Computed values

tetragonal CaSn₄Te₅ (I4/mmm, #139) by HSE => calculated Eg 0.53 eV
KInCr2O8 (C2/m) by HSE => calculated Eg 3.89 eV
SrAg4Sb2 (R-3m) by rev-vdW-DF2 => calculated Eg 0.00 eV
orthorhombic Sc₂Se₃ (scandium sesquiselenide) (Fddd, #70), start: r²SCAN by GW (G₀W₀@r²SCAN) => calculated Eg 1.95 eV [lab value: band gap 2.13 eV]
hexagonal perovskite Ba₅Nb₄O₁₅ by HSE => calculated Eg 4.14 eV [lab value: band gap 3.8 eV]
monoclinic La₂SiO₅ (lanthanum monosilicate) (P2₁/c, #14) by DD-r²SCANH with spin-orbit coupling => calculated Eg 7.45 eV [lab value: optical gap 4.94 eV (undoped, indirect-allowed Tauc plot, diffuse reflectance)]
zinc-blende ZnTe by DD-r²SCANH with spin-orbit coupling => calculated Eg 2.29 eV [lab value: band gap 2.26 eV]
monoclinic Cu₂HgGeSeS₃ (Cm, #8) by HSE => calculated Eg 1.02 eV
XA-type Fe₂NiAl by r²SCAN => calculated Eg 0.00 eV
orthorhombic CuAlSeS (I2₁2₁2₁, #24) by HSE => calculated Eg 2.64 eV
RbCu2TaTe4 (Ama2) by HSE => calculated Eg 1.78 eV
monoclinic LiYSiO₄ (P2₁/c, #14) by G0W0 with spin-orbit coupling => calculated Eg 8.17 eV
hexagonal SrScSi₄N₇ (P6₃mc, #186) by HSE => calculated Eg 4.34 eV
Cu2MgSiTe4 (I-42m) by HSE => calculated Eg 1.64 eV
monoclinic Ti₃SnO₈ (P2, #3) by GGA-PBEsol => calculated Eg 2.41 eV
rhombohedral CdAl₄As₄Se (R3m, #160) by HSE06+D3 => calculated Eg 2.18 eV